DFT results

Q: What does r2SCAN+U+rVV10 give for monoclinic Ca3Mo2O7 (space group Cc)?
A: The formation energy is -2.75 eV per atom.

Q: What does PBEsol+DMFT at 600 K, paramagnetic give for triclinic Co2As2O5 (space group P-1)?
A: The largest instantaneous local moment along one axis by DMFT is 2.91 μB, the paramagnet's largest lasting local moment along one axis by DMFT is 2.89 μB and the gap of the paramagnet by DMFT is 3.4 eV.

Task: estimate the r2SCAN result for orthorhombic LiCaSb (space group Pnma).
Answer: volume 24.6 Å³ per atom

Task: estimate the r2SCAN result for the Ti3GaC2 MAX phase (10-10) surface.
Answer: work function 3.86 eV

Q: What does HSE06 give for cubic GeV4S8 (space group F-43m)?
A: The computed least direct gap is 1.05 eV.
In the lab, GeV4S8 (F-43m) shows a band gap of 0.3 eV (single crystal, dc resistivity).

Task: estimate the HSE06 result for RaBiO2I (space group Cmcm).
Answer: computed least direct gap 4.05 eV

Task: estimate the r2SCAN+rVV10 result for the (0001) surface of Bi3Te2Se (space group P-3m1).
Answer: work function 4.53 eV

Q: What does r2SCAN give for orthorhombic GdPdZn2 (space group Cmcm)?
A: The bulk modulus is 92 GPa.

Q: What does DFT (HSE06) give for cubic TiV2O4 (space group Fd-3m)?
A: The band gap of the HSE06 run from which G0W0 starts is 2.08 eV.

Task: estimate the r2SCAN result for schreibersite (triiron phosphide).
Answer: bulk modulus 178 GPa
In the lab, it shows a bulk modulus of 162.1 GPa (single crystal, 300 K, single-crystal XRD in a diamond anvil cell with neon).

Task: estimate the HSE06 result for Ruddlesden-Popper Ba2ZrO4.
Answer: computed least direct gap 4.81 eV, density 6.07 g/cm³ and energy above competing phases -10 meV/atom

Q: What does r2SCAN+U+rVV10 give for tetragonal Ba2FeO3Br (space group P4/nmm)?
A: The net magnetic moment is 0.00 μB per atom.

Task: estimate the diffusion Monte Carlo on cohesion (with LDA's fixed nodes) result for rhombohedral NaCaCl3 (space group R-3).
Answer: cohesive energy by diffusion Monte Carlo 3.90 eV per atom

Task: estimate the r2SCAN result for Ba5Nb4O15 (space group P-3m1).
Answer: volume 14.4 Å³ per atom
When Ba5Nb4O15 (P-3m1) is measured, the volume is 14.28 Å³/atom (298 K, diffraction).

Task: estimate the r2SCAN result for the orthorhombic CaMoO3 (101) surface (space group Pnma).
Answer: surface energy 1.37 J/m²

Q: What does r2SCAN+U+rVV10 give for triclinic Zn5O2(AsO4)2 (space group P-1)?
A: The density is 5.61 g/cm³ and the energy above competing phases is 39 meV/atom.

Task: estimate the BEEF-vdW result for cubic Fe2Al3Si (space group Fd-3m).
Answer: formation energy -0.36 eV per atom

Task: estimate the r2SCAN+U result for orthorhombic FeNb2O6 (iron(II) niobate) (space group Pbcn).
Answer: volume 11.6 Å³ per atom
Experiment gives it a volume of 11.47 Å³/atom (diffraction).

Q: What does r2SCAN+rVV10 give for the orthorhombic ZrSbSe (010) surface (space group Immm)?
A: The work function is 4.66 eV.

Task: estimate the the RPA on the volume (on r2SCAN's orbitals) result for hexagonal lithium peroxide (space group P63/mmc).
Answer: volume by the RPA 8.03 Å³ per atom
As measured, it has a volume of 8.37 Å³/atom (diffraction).

Q: What does the RPA on formation and cohesion (on r2SCAN's orbitals) give for CrB-type niobium monoboride (space group Cmcm)?
A: The formation energy by the RPA is -0.84 eV per atom and the cohesive energy by the RPA is 7.12 eV per atom.

Q: What does r2SCAN+rVV10, Reuss's bound at 300 K give for orthorhombic Al2Te2Se (space group Imm2)?
A: The Reuss bulk modulus at 300 K by r2SCAN is 27.3 GPa.

Q: What does r2SCAN give for orthorhombic BaGaF5 (space group P212121)?
A: The bulk modulus is 47 GPa.

Task: estimate the r2SCAN result for monoclinic CaInO2Cl (space group C2/m).
Answer: bulk modulus 58 GPa

Task: estimate the GW (G0W0@HSE06) result for monoclinic Ba2As2Se5 (space group P21).
Answer: computed band gap 2.07 eV
Experiment gives Ba2As2Se5 (P21) a band gap of 1.45 eV (monoclinic Ba2As2Se5 type, powder, diffuse reflectance).

Q: What does r2SCAN+rVV10 give for orthorhombic CsGe3As3 (space group Pnma)?
A: The formation energy is -0.28 eV per atom.

Task: estimate the HSE06 result for monoclinic Cu4ZrSe4 (space group P2/m).
Answer: computed least direct gap 0.59 eV and computed band gap with spin-orbit coupling 0.34 eV

Q: What does G0W0 with spin-orbit coupling give for monoclinic Ag2HgGeSe2S2 (space group C2)?
A: The computed band gap is 1.05 eV.

Q: What does r2SCAN+U give for spiroffite (Mn2Te3O8)?
A: The density is 4.99 g/cm³ and the energy above competing phases is -18 meV/atom.

Task: estimate the HSE06 result for rhombohedral Sc2(CN2)3 (scandium carbodiimide) (space group R-3c).
Answer: computed band gap 4.67 eV

Q: What does r2SCAN give for cubic ScRhTe (space group F-43m)?
A: The bulk modulus is 121 GPa.

Q: What does r2SCAN give for tetragonal ThCo2Sn2 (space group P4/nmm)?
A: The bulk modulus is 104 GPa.